{"compound": "monoclinic NbZr3Si2Ge2", "space_group": "Pm, monoclinic", "method": "PBE", "E_form [eV atom⁻¹]": -0.75}
{"compound": "hexagonal ScGa2AlO6", "space_group": "P-6m2, hexagonal", "method": "r²SCAN", "lattice constant a [Å]": 3.201, "lattice constant c [Å]": 11.89, "mass density [g cm⁻³]": 4.838, "average distance from each atom to its closest neighbor [Å]": 1.949}
{"compound": "Sc2InN3", "space_group": "P-3m1", "method": "r²SCAN", "VRH shear modulus G [GPa]": 130.6, "VRH-averaged elastic modulus E [GPa]": 323.1, "C11 [GPa]": 412.1, "C12 [GPa]": 112.5, "C13 [GPa]": 97.45}
{"compound": "cubic perovskite BaTiO3", "system": "biaxial ε_∥ = +1.5%, (001) plane", "method": "rigid-ion Morse (force field)", "ΔE vs. the undeformed cell [meV/atom]": 3.573, "average of the two in-plane principal stresses (tension taken as positive) [GPa]": 2.915}
{"compound": "rhombohedral Ti3PtS8", "space_group": "R-3m, rhombohedral", "system": "at the lattice parameters of Sn3PtS8", "method": "RPBE", "calculated lowest direct bandgap [eV]": 0.241}
{"compound": "KLiBi2O6", "space_group": "R32", "system": "on the lattice of KLiNb2O6", "method": "PBEsol", "electron effective mass [m_e]": 0.67}
{"compound": "orthorhombic Sr2OBr2", "space_group": "Cmmm, orthorhombic", "system": "at the lattice parameters of Sr2OCl2", "method": "HSE06@PBE", "calculated electronic band gap [eV]": 4.65}
{"compound": "hexagonal GaTaC2", "space_group": "P63mc, hexagonal", "system": "at the lattice parameters of GaVC2", "method": "PET-OMat-S+D3(BJ) (machine-learned potential)", "minimum optical phonon frequency ω_min at the Γ point (imaginary modes negative) [cm^-1]": 37.42}
{"compound": "ScAl3O6", "space_group": "Pm", "method": "rSCAN", "directional harmonic mean hole mass ⟨1/m_h*⟩⁻¹ [m_e]": 2.366}
{"compound": "tetragonal RuNi", "space_group": "P4/mmm, tetragonal", "method": "PBEsol", "lattice constant a [Å]": 2.562, "lattice constant c [Å]": 3.630, "mass density [g cm⁻³]": 11.14, "average distance from each atom to its closest neighbor [Å]": 2.562, "shortest Ni nearest-neighbour distance [Å]": 2.562, "distance from Ni to its farthest first-shell neighbor [Å]": 2.564}
{"compound": "IrSTe", "space_group": "Cm", "method": "PET-OMat-S (machine-learned potential)", "E_form [eV atom⁻¹]": -0.25}
{"compound": "3R-NbS2", "experiment": "density = 4.54 g/cm³, a = 3.34, c = 17.86 Å", "method": "PBE+D3(BJ)", "mass density [g cm⁻³]": 4.704, "average distance from each atom to its closest neighbor [Å]": 2.464, "lattice constant a [Å]": 3.299, "lattice constant c [Å]": 17.64, "average of the 6 shortest interatomic distances from the Nb site [Å]": 2.465}
{"compound": "rhombohedral GaAlPSb", "space_group": "R3m, rhombohedral", "method": "PBEsol", "remark": "without LO-TO splitting", "highest optical phonon frequency at Γ [cm^-1]": 378}
{"compound": "monoclinic CoPd2NiGe4", "space_group": "Pm, monoclinic", "method": "PBE", "DOS near E_F (about ±0.2 eV) [states/eV per atom]": 0.309}
{"compound": "Co2NiPtCu4", "space_group": "P4mm", "method": "LDA (VWN)", "DOS near E_F (about ±0.2 eV) [states/eV per atom]": 0.777, "spin polarization near the Fermi level [%]": -53.78, "largest single-site spin moment (m_max) [μ_B]": 1.663}
{"compound": "rhombohedral NaLiVNbS6", "space_group": "R3, rhombohedral", "method": "MACE-MPA-0 (machine-learned potential)", "E_form [eV atom⁻¹]": -0.90}
{"compound": "A15 V3Ga", "method": "PBE", "cell volume per atom [Å³/atom]": 13.7}
{"compound": "rock-salt ZrN", "method": "RPBE", "DOS near E_F (about ±0.2 eV) [states/eV per atom]": 0.342, "avg. Fermi velocity v_F [10⁵ m/s]": 10.04}
{"compound": "rhombohedral MgFeO2", "space_group": "R-3m, rhombohedral", "method": "PBE", "DOS near E_F (about ±0.2 eV) [states/eV per atom]": 0.435, "avg. Fermi velocity v_F [10⁵ m/s]": 1.944, "spin polarization near the Fermi level [%]": -100, "largest single-site spin moment (m_max) [μ_B]": 3.500}
{"compound": "trigonal CaLa2Hf", "space_group": "P-3m1, trigonal", "method": "PBE", "calculated electronic band gap [eV]": 0.00}
{"compound": "cubic HfO2", "experiment": "volume = 11.15 Å³/atom (diffraction)", "method": "PBE+rVV10L", "cell volume per atom [Å³/atom]": 10.8}
{"compound": "hexagonal SnO2", "space_group": "P6222, hexagonal", "experiment": "SnO2 (rutile, P42/mnm): highest zone-centre phonon = 779.2 cm⁻¹ (powder, Raman)", "method": "PBE", "remark": "without LO-TO splitting", "highest optical phonon frequency at Γ [cm^-1]": 853}
{"compound": "PdSe2", "space_group": "Pa-3", "system": "+3% biaxial strain in the (010) plane, other dimensions held", "method": "rev-vdW-DF2", "DOS near E_F (about ±0.4 eV) [states/eV per atom]": 0.608, "ΔE vs. the undeformed cell [meV/atom]": 19.41, "average of the two in-plane principal stresses (tension taken as positive) [GPa]": 4.786}
{"compound": "orthorhombic Cd4PTe2Br", "space_group": "Pmm2, orthorhombic", "method": "PBE", "minimum optical phonon frequency ω_min at the Γ point (imaginary modes negative) [cm^-1]": 24.48}
{"compound": "tetragonal ordered Zr0.5Ti0.5N", "space_group": "P4/mmm, tetragonal", "system": "biaxial ε_∥ = -2.4%, (001) plane", "method": "MACE-MPA-0 (machine-learned potential)", "cell volume per atom [Å³/atom]": 10.8}
{"compound": "wurtzite HgTe", "system": "relaxed from Cmc2_1", "experiment": "HgTe (F-43m): shear modulus = 14.6 GPa (290 K, Hill average from single-crystal stiffnesses), Young's modulus = 39.4 GPa (290 K, Hill average from single-crystal stiffnesses)", "method": "MACE-MPA-0 (machine-learned potential)", "VRH shear modulus G [GPa]": 13.20, "VRH-averaged elastic modulus E [GPa]": 35.19, "C11 [GPa]": 56.11, "C12 [GPa]": 30.39, "C13 [GPa]": 21.70, "C33 [GPa]": 56.58}
{"compound": "trigonal CaCuMnF6", "space_group": "P-31c, trigonal", "method": "PBE+U", "cell volume per atom [Å³/atom]": 13.9}
{"compound": "rhombohedral Mg2PCl", "space_group": "R3m, rhombohedral", "method": "PBE+D3(BJ)", "C33 [GPa]": 32.89, "C44 [GPa]": 10.45, "VRH Poisson's ratio": 0.357, "polycrystalline P-wave velocity [km s⁻¹]": 5.025, "polycrystalline transverse sound velocity [km s⁻¹]": 2.372, "Θ_D (elastic) [K]": 271.9}
{"compound": "orthorhombic HfVO4", "space_group": "Pmn21, orthorhombic", "method": "PBEsol", "cell volume per atom [Å³/atom]": 11.1}
{"compound": "rhombohedral ordered In0.6Ga0.4P", "space_group": "R3m, rhombohedral", "method": "r2SCAN+D3(BJ)", "calculated electronic band gap [eV]": 1.03}
{"compound": "orthorhombic Fe2PtNi5", "space_group": "Pmm2, orthorhombic", "system": "+3% uniaxial deformation along [001], cell otherwise fixed", "method": "PBEsol", "DOS near E_F (about ±0.4 eV) [states/eV per atom]": 0.922, "spin polarization near the Fermi level [%]": -55.76, "largest single-site spin moment (m_max) [μ_B]": 2.947, "ΔE vs. the undeformed cell [meV/atom]": 9.171, "uniaxial stress σ (positive in tension) [GPa]": 8.728}
{"compound": "trigonal K2PdC2", "space_group": "P-3m1, trigonal", "experiment": "optical gap = 2.55 eV (at the absorption edge's inflection point, at an unstated temperature, by diffuse reflectance, on a powder)", "method": "GW (G0W0@PBE)", "calculated electronic band gap [eV]": 1.92}